DFT results

When ordered MnZr0.5Ti0.5O3 in R3 (+3.6% biaxial strain in the (0001) plane, other dimensions held) is calculated with RPBE (remark: not the ground state), the maximum atom-resolved spin moment is 4.390 μB.
We ran PBEsol on Li2Br3 in R-3c and found that its theoretical density is 3.747 g/cm3, its average nearest-neighbor distance ⟨d_NN⟩ is 2.594 Å, its lattice parameter a is 6.855 Å, its unit-cell parameter c is 16.57 Å and its avg. NN distance at the Br site (4 neighbors) is 2.665 Å.
When TaMo2CrN4 in P-6m2 is calculated with PBEsol, the atomic volume is 10 Å³ per atom.
When ordered Ga0.75Al0.25P in Cm (+2% biaxial strain in the (010) plane) is calculated with SevenNet-0 (machine-learned potential), the atomic volume is 21 Å³ per atom.
When B2 CoFe is calculated with PW91 (remark: doubtful), the total magnetic moment per atom is 0.1 μB/atom. Experiment gives it a saturation moment per atom of 2.35 μB (CsCl type (B2), atomically ordered).
We ran PET-OMat-S (machine-learned potential) on ordered CoGe0.25Si0.75 in Pm and found that its lowest Γ-point phonon frequency excluding acoustic modes (imaginary reported as negative) is 146.3 cm-1.
We ran LDA on GeSi2O6 in C222 (at 12 GPa) and found that its average electron effective mass is 0.90 m₀.
When Ti2AlC MAX phase in P63/mmc is calculated with PBEsol, the atomic volume is 14 Å³ per atom.
When alpha-cristobalite SiO2 in P41212 is calculated with SevenNet-0+D3(BJ) (machine-learned potential), the atomic volume is 14 Å³ per atom. In the lab, SiO2 (P41212) shows a volume of 14.27 Å³/atom (296 K, diffraction).
We ran MACE-MPA-0 (machine-learned potential) on PbGeO4 in I41md and found that its elastic constant C11 is 261.9 GPa, its elastic constant C12 is -4.08 GPa, its elastic constant C13 is 117.4 GPa, its elastic constant C33 is 372.0 GPa and its elastic constant C44 is -206.5 GPa.
We ran MACE-MPA-0 (machine-learned potential) on ordered RbCl0.8I0.2 in P4/mmm and found that its atomic volume is 39 Å³ per atom.
We ran PBE on GeBiInSe4 in I-4m2 and found that its atomic volume is 27 Å³ per atom.
When ZnGeN2 in R3m (+2% uniaxial strain along [0001]) is calculated with PBE+D3 (remark: without LO-TO splitting), the highest-frequency Γ mode without LO–TO splitting is 720 cm-1. When unstrained ZnGeN2 (Pna21) is measured, the highest zone-centre phonon is 785.9 cm⁻¹ (single crystal, polarized micro-Raman).
When SiC in P-6m2 (started as WC type) is calculated with PBE (remark: doubtful: it includes the strain energy of another functional's geometry), the formation enthalpy is 1.0 eV per atom. Experimentally, SiC (phase not stated) has a formation enthalpy of -65.3 kJ/mol (298 K, marked uncertain).
When Ag6GaBi in Pmm2 (-1.5% biaxial strain in the (001) plane) is calculated with SevenNet-0 (machine-learned potential), the atomic volume is 20 Å³ per atom.
When ScCu2InO4 in P-3m1 (-1% biaxial strain in the (0001) plane) is calculated with r2SCAN (remark: without LO-TO splitting), the highest-frequency Γ mode without LO–TO splitting is 740 cm-1.